DFT results

MnP-type CoP / rev-vdW-DF2 / a-axis lattice constant: 5.057 angstrom / length of lattice vector b: 3.263 angstrom / unit-cell edge length c: 5.523 angstrom [experiment: a = 5.6 Å (oP8, on the paper's own axes)]
CeNiC2 (Amm2, No. 38) / LAK (remark: in its own antiferromagnetic order) / magnetic moment: 0.00 Bohr magnetons per atom
orthorhombic LaInO3 (Pnma, No. 62) / B3LYP / a-axis lattice constant: 6.001 angstrom / length of lattice vector b: 8.340 angstrom / unit-cell edge length c: 5.778 angstrom [experiment: a = 5.722 Å (orthorhombic perovskite, a, setting, on the paper's own axes)]
Y5Pb3 (P6_3/mcm, No. 193) / HSE06, corrected for spin-orbit coupling / ΔEf: -0.76 eV per atom [experiment: formation enthalpy -519 kJ/mol (give or take 0.037, by direct synthesis calorimetry)]
1T-PtS2 / PET-MAD (a learned potential that was trained on r2SCAN), at its own relaxed structure and not DFT's / volume per atom: 19.4 Å³ per atom [experiment: volume 18.26 Å³/atom (diffraction)]
calcite-type FeBO3 (R-3c, No. 167) / r2SCAN+D4 / m_spin(Fe): 3.94 μ_B [experiment: ordered moment 4.7 μB (for Fe, 77 K)]
orthorhombic perovskite LaGaO3 / r²SCAN / a-axis lattice constant: 5.511 angstrom / length of lattice vector b: 7.793 angstrom / unit-cell edge length c: 5.526 angstrom [experiment: a = 3.875 Å (perovskite, on the paper's own axes)]
chalcopyrite CdSnAs2 / GGA-PBE / ΔEf: -0.14 eV per atom [experiment: formation enthalpy -60.7 kJ/mol]
BaMnO3 (P6_3mc, No. 186) / PBE+U (remark: without LO-TO splitting) / highest-frequency Γ mode without LO–TO splitting: 623 1/cm [experiment: highest zone-centre phonon 663 cm⁻¹ (polycrystal, 300 K, infrared reflectivity)]
EuOs4Sb12 (Im-3) / RPBE / magnetic moment: 0.36 Bohr magnetons per atom [experiment: saturation moment per atom 0.353 μB (filled skutterudite, single crystal, printed per Eu)]
Ba3Gd2P4S16 (Pbcn) / GGA-PBEsol / ΔEf: -1.23 eV per atom
RbTbSe2 (R-3m), on the r2SCAN+rVV10 structure / B3LYP (remark: 4f levels left out) / calculated bandgap: 3.12 eV
NaTl-type LiIn / RPBE / a-axis lattice constant: 7.000 angstrom [experiment: a = 6.8 Å (B32)]
CuSiO3·H2O (R-3) / r2SCAN+D3 / m_spin(Cu): 0.70 μ_B
CaV2O6 (C2/m, No. 12) / r2SCAN+rVV10 / volume per atom: 13.4 Å³ per atom
YbFe2O4 (R-3m, No. 166) / GGA-PBEsol / magnetic moment: 0.06 Bohr magnetons per atom
rock-salt SrSe / LAK / C33: 106 GPa / C44: 23.7 GPa / C66: 23.7 GPa
InNbO4 (P2/c) / r2SCAN+D3 / ΔEf: -2.53 eV per atom
Tb3Fe5O12 (Ia-3d) / rVV10 / a-axis lattice constant: 12.484 angstrom [experiment: a = 12.434 Å (garnet, 290 K, neutron powder diffraction)]
BaMgF4 (Cmc2_1, No. 36) / B3LYP / a-axis lattice constant: 4.139 angstrom / length of lattice vector b: 14.845 angstrom / unit-cell edge length c: 5.902 angstrom [experiment: a = 4.119, b = 14.476, c = 5.813 Å (100 K, diffraction, on the paper's own axes)]
Al2SiO4(OH)2 (Pnma, No. 62) / revPBE+D3 / volume per atom: 8.2 Å³ per atom
Ti2AlN (P6_3/mmc, No. 194) / rev-vdW-DF2 / a-axis lattice constant: 2.980 angstrom / unit-cell edge length c: 13.578 angstrom [experiment: a = 2.999, c = 13.65 Å]
Cr5B3 (I4/mcm, No. 140) / revTPSS / a-axis lattice constant: 5.395 angstrom / unit-cell edge length c: 9.861 angstrom [experiment: a = 5.473 Å (tetragonal)]
La3CuGeSe7 (P63) / r2SCAN0 / volume per atom: 25.8 Å³ per atom [experiment: volume 25.46 Å³/atom (diffraction)]